Simulation summary

formula	space group	system	theory	result	measured
lithium europium antimonide LiEuSb	Pnma	-	r2SCAN	ρ 5.95 g/cm³; decomposition energy (negative if stable) -90 meV per atom; cohesive energy per atom 3.22 eV/atom; DOS(EF) 0.12 per eV per atom	-
sodium iron oxide NaFeO2	Pna21	-	r2SCAN	ρ 3.42 g/cm³; cohesive energy per atom 4.65 eV/atom	density = 3.36 g/cm³ (β, orthorhombic, calculated from X-ray cell)
strontium nickel iridium oxide Sr2NiIrO5	P4/mmm	treated as non-magnetic	r2SCAN	ρ 7.30 g/cm³; cohesive energy per atom 5.12 eV/atom; DOS(EF) 0.48 per eV per atom	-
calcium mercury arsenide Ca2HgAs2	I4/mmm	-	r2SCAN	ρ 4.84 g/cm³; decomposition energy (negative if stable) 73 meV per atom; cohesive energy per atom 3.03 eV/atom	-
Cs3Sb2Br9	P-3m1	-	r2SCAN+rVV10	volume 37 Å3/atom	volume = 37.80 Å³/atom (diffraction)
BeZr2O2N2	P21212	-	r2SCAN	net magnetic moment μ 0.0 μ_B/atom	-
cesium platinum arsenide Cs2PtAs4	P42/mmc	-	r2SCAN	E_form -0.4 eV/atom	-
Ti2Ta7Ir11	P4/mmm	-	PBE	theoretical Eg 0.0 eV	-
intermetallic BaAuTl	P-62m	-	PBE	net magnetic moment μ 0.0 μ_B/atom	-
Na6BiH2Br	Fm-3m	-	r2SCAN	r2SCAN electronic dielectric constant 4.81	-
LuBrF2	Cmcm	-	HSE06+D3	volume 21 Å3/atom	-
chromium oxide CrO	Cmcm	start: r²SCAN	spin-polarised G0W0 from r2SCAN	energy of the lowest unoccupied d state above the CBM (G0W0 from r2SCAN) 0.00 eV	-
potassium sodium gallium fluoride K2NaGaF6	Fm-3m	-	PBE	E_form -2.8 eV/atom	-
intermetallic Sc2Fe3Ir	R-3m	-	r2SCAN	maximum magnetic moment on an individual atom 2.75 μ_B; magnetization 0.84 T; Fermi-level spin polarization magnitude 29 %; energy of the lowest non-ferromagnetic order relative to the ferromagnetic state 88 meV per magnetic atom	-
sodium mercury sulfide Na2HgS2	C2/m	-	r2SCAN+rVV10	net magnetic moment μ 0.0 μ_B/atom	-
NaGeVO5	C2/c	-	r2SCAN	net magnetic moment μ 0.0 μ_B/atom	-
thallium calcium iodide TlCaI3	R-3	-	HSEsol	theoretical Eg 4.0 eV	-
intermetallic LiLuPtAl	F-43m	-	r2SCAN	ρ 9.89 g/cm³; cohesive energy per atom 4.67 eV/atom; DOS(EF) 0.685 per eV per atom	-
beta-Cr2N	-	-	PBE	modulus of elasticity in shear 128 GPa; Young's modulus 317 GPa	Young's modulus = 313.8 GPa (hexagonal)
niobium ruthenium aluminum arsenide Nb2Ru3AlAs	R3m	treated as non-magnetic	r2SCAN	volume 16 Å3/atom	-
lanthanum yttrium telluride La3YTe6	R-3c	-	HSE06	theoretical Eg 1.5 eV	-
rubidium vanadium arsenide RbV2As2	I4/mmm	-	r2SCAN+rVV10	net magnetic moment μ 0.0 μ_B/atom	-
intermetallic MnCuAl2	I4/mmm	-	r2SCAN	volume 13 Å3/atom	-
lithium magnesium nitride LiMgN	P4/nmm	-	r2SCAN+rVV10	E_form -0.7 eV/atom	-